DFT results

Compound & Symmetry & Case & Functional & Remark & Result & experiment \\
\hline
YAuAgIn & F-43m & (110) surface, 4.9 Å film & DFT (PBEsol) & - & E_surf 1.1 J/m² & - \\
Cu₂La₂O₅ & Pbam, #55 & (0 1 0) face, 5.2 Å film & DFT (PBEsol) & doubtful & work function 4.3 eV & - \\
Rh₂CaB₂ & Fddd, #70 & (0 1 0) face, 4.6 Å film & DFT-LDA & - & density of states within about 0.2 eV of the Fermi energy 0.453 states/eV per atom & - \\
Zr₄Mg₃ & P6₃/m, #176 & (0001) face, 9.9 Å film & mBEEF & - & work function 4.0 eV & - \\
Mo₂La₂C₃ & C2/m, #12 & (0 1 0) face, 3.4 Å film & r2SCAN meta-GGA & - & E_surf 1.5 J/m² & - \\
M-type lutetium orthotantalate & - & Pt replacing Ta (Pt_Ta), 1 in 4 & r2SCAN meta-GGA & - & substitutional energy 10.7 eV & - \\
Ni₄Hf₃Si₄ & Immm, #71 & Y replacing Hf (Y_Hf) (6-fold site), 1 in 9 & r2SCAN meta-GGA & - & density of states within about 0.4 eV of the Fermi energy 0.379 states/eV per atom & - \\
HfTiO & P2/m & - & AM05 & - & density of states within about 0.4 eV of the Fermi energy 0.365 states/eV per atom & - \\
Ba4AgAuO4F2 & C2/m & - & GW (G0W0 from r²SCAN) & - & computed bandgap 3.8 eV & - \\
Sn3PO4F3 & R3 & As substituting for P, 1 in 4 & r²SCAN+rVV10+SOC & - & computed largest gap near EF 3.834 eV; computed HOMO-LUMO gap 3.834 eV & Sn3PO4F3 (R3): optical gap 4.31 eV (at room temperature, by diffuse reflectance, on a powder) \\
Sc₃SiSe & P2₁/m, #11 & (0 0 1) face, 15.1 Å film & HSE06 hybrid DFT & - & computed bandgap 0.0 eV & - \\
NiPt₂Fe₃ & C2/m, #12 & (0 1 0) face, 7.9 Å film & r2SCAN meta-GGA & - & E_surf 2.1 J/m² & - \\